Calculated properties

According to HSE03, BaCuZnAl (space group R3m) has a volume of 24.7 Å³ per atom.
At the PET-OMat-S (machine-learned potential) level, In3SbTe2 (space group Immm) shows a volume of 30.4 Å³ per atom.
At the revTPSS level, Ba2Al4Si3Ge (space group P-4m2) shows a volume of 21.7 Å³ per atom.
According to hybrid DFT (HSE06), Ag3NiCu2Sn2 (space group Amm2) has a volume of 16.5 Å³ per atom.
At the DFT (PBEsol) level, ScAuIn5 (space group P4/mmm) shows a volume of 22.9 Å³ per atom.
According to hybrid DFT (HSE06), Na2Mg2SbAs (space group P4/nmm) (2/2 SL) has a volume of 25.1 Å³ per atom.
At the SCAN+rVV10 level, In2AlGaSbAs3 (space group Cm) shows a volume of 26.7 Å³ per atom.
According to r2SCAN+SOC, ZrVN (space group P3m1) has a volume of 13.3 Å³ per atom.
According to MACE-MPA-0 (machine-learned potential), SrGaInS4 (space group P4/nbm) has a volume of 25.7 Å³ per atom.
At the DFT (PBEsol) level, CuAu-I-type MnPd (-0.75% [110] uniaxial strain) shows a volume of 14.2 Å³ per atom. Experiment gives unstrained MnPd (P4/mmm) a volume of 14.84 Å³/atom (diffraction).
At the WC level, RbAg2RhF6 (space group R-3) shows a volume of 16.5 Å³ per atom.
At the DFT (LDA) level, YAgGe (space group P63mc) shows a volume of 19.7 Å³ per atom.